{"compound": "ZrCo5", "space_group": "F-43m", "method": "PBEsol", "V/N [Å³ per atom]": 12.1}
{"compound": "tetragonal pentaerythritol (C₅H₁₂O₄)", "experiment": "volume = 7.49 Å³/atom (15 K, diffraction)", "method": "r2SCAN+D3(BJ)", "V/N [Å³ per atom]": 7.2}
{"compound": "alpha-B₂O₃", "system": "+3% [0001] uniaxial strain", "experiment": "unstrained B2O3 (P3121): volume = 9.05 Å³/atom (diffraction)", "method": "MACE-MPA-0 (machine-learned potential)", "V/N [Å³ per atom]": 10.5}
{"compound": "LiCa₂AgCl₆", "space_group": "R3, rhombohedral", "system": "under an applied pressure of 2 GPa", "method": "HSE06", "V/N [Å³ per atom]": 23.6}
{"compound": "LaMn₂Si₂C", "space_group": "P4/mmm, tetragonal", "system": "magnetic moments reversed on every other (001) plane", "method": "PBEsol", "V/N [Å³ per atom]": 13.6}
{"compound": "Zr₂PtCo₃Si₄", "space_group": "P4̄m2, tetragonal", "method": "PET-OMat-S (machine-learned potential)", "V/N [Å³ per atom]": 14.2}
{"compound": "CaAg6Ga2", "space_group": "P4/mmm", "method": "HSEsol+SOC", "V/N [Å³ per atom]": 18.5}
{"compound": "CO₂", "space_group": "C2/m, monoclinic", "experiment": "CO2 (Pa-3): volume = 14.82 Å³/atom (150 K, diffraction)", "method": "PBEsol", "V/N [Å³ per atom]": 10.2}
{"compound": "IrRhGe₄", "space_group": "P4/mmm, tetragonal", "method": "SCAN", "V/N [Å³ per atom]": 16.7}
{"compound": "CaAuCd3", "space_group": "I4mm", "method": "HSE12+SOC", "V/N [Å³ per atom]": 24.3}
{"compound": "Pt₅Zn", "space_group": "P4/mmm, tetragonal", "method": "PET-OMat-S (machine-learned potential)", "V/N [Å³ per atom]": 15.3}
{"compound": "tetragonal TiRh", "system": "biaxially strained by +1% in the (001) plane", "experiment": "unstrained TiRh (P4/mmm): volume = 14.60 Å³/atom (diffraction)", "method": "r2SCAN+rVV10", "V/N [Å³ per atom]": 14.8}
{"compound": "Mo₃S₄Se₂", "space_group": "Cm, monoclinic", "method": "GFN1-xTB (tight binding)", "remark": "doubtful: it relaxed to a cell whose proportions differ from the given one's by over 8%", "V/N [Å³ per atom]": 18.4}
{"compound": "MgCdAgInS₄", "space_group": "Cm, monoclinic", "method": "TPSS", "V/N [Å³ per atom]": 24.8}
{"compound": "Li₂RaGeSe₄", "space_group": "I4̄2m, tetragonal", "system": "-1.6% [100] uniaxial strain", "method": "PBEsol", "V/N [Å³ per atom]": 25.8}
{"compound": "pyrochlore La₂Zr₂O₇", "experiment": "volume = 14.26 Å³/atom (diffraction)", "method": "SevenNet-l3i5 (machine-learned potential)", "V/N [Å³ per atom]": 14.7}
{"compound": "K₂Ta₂Se₃S", "space_group": "P3m1, trigonal", "method": "HSE06", "V/N [Å³ per atom]": 21.7}
{"compound": "Sc3As2Se", "space_group": "C2/m", "system": "Immm order", "method": "r2SCAN", "V/N [Å³ per atom]": 20.5}
{"compound": "Sc₆SnGeS₄", "space_group": "C2/m, monoclinic", "system": "-1% [010] uniaxial strain", "method": "SevenNet-0 (machine-learned potential)", "V/N [Å³ per atom]": 19.6}
{"compound": "TiNiCu₄Al₂", "space_group": "Pmmm, orthorhombic", "system": "biaxially strained by -2% in the (010) plane", "method": "r2SCAN", "V/N [Å³ per atom]": 12.5}
{"compound": "Li2MgI4", "space_group": "Cmmm", "method": "HSE06", "V/N [Å³ per atom]": 30.8}
{"compound": "La2Ru3CoGa4", "space_group": "P-4m2", "method": "PET-OMat-S (machine-learned potential)", "V/N [Å³ per atom]": 18.9}
{"compound": "CuGeF4", "space_group": "C2/c", "system": "at 9 GPa", "method": "PBEsol", "V/N [Å³ per atom]": 11.3}
{"compound": "FeAl", "space_group": "Pm-3m", "system": "+0.8% biaxial strain in the (111) plane", "experiment": "unstrained FeAl (Pm-3m): volume = 12.32 Å³/atom (diffraction)", "method": "r2SCAN", "remark": "doubtful: the cell's symmetry or starting geometry may have kept it from a lower structure", "V/N [Å³ per atom]": 12.5}